{"formula": "O₆SnSr₂Zr", "sg": "I4/m", "case": "+1% (110) biaxial strain", "xc": "PET-OMat-S (machine-learned potential)", "strain energy [meV per atom]": 2.641, "average in-plane normal stress (+ tensile, − compressive) [GPa]": 3.001}
{"formula": "LaGaO3", "sg": "Pm-3m", "lab value": "LaGaO3 (Pnma): volume 11.78 Å³/atom (diffraction)", "xc": "PBEsol", "atomic volume [Å^3/atom]": 12}
{"formula": "Co₂FeIn", "sg": "P4/mmm", "xc": "MACE-MPA-0 (machine-learned potential)", "formation energy from the elements [eV atom⁻¹]": 0.1}
{"formula": "CoK₂O₄Si", "sg": "Pc", "xc": "r2SCAN", "largest on-site spin moment [μB]": 2.640}
{"formula": "O₂Pb₃S", "sg": "P3̄m1", "xc": "MACE-MPA-0 (machine-learned potential)", "remark": "without LO-TO splitting", "top zone-centre optical mode [1/cm]": 318}
{"formula": "B₂C₂Cd₃Sn₃", "sg": "P6̄m2", "xc": "AM05", "atomic volume [Å^3/atom]": 18}
{"formula": "CdNa₄Tl₃", "sg": "P4̄m2", "xc": "PBE", "atomic volume [Å^3/atom]": 27}
{"formula": "F₅Li₂OSb", "sg": "P3₁", "case": "+0.8% (0001) biaxial strain", "xc": "PBE", "strain energy [meV per atom]": -0.052, "average in-plane normal stress (+ tensile, − compressive) [GPa]": 0.591}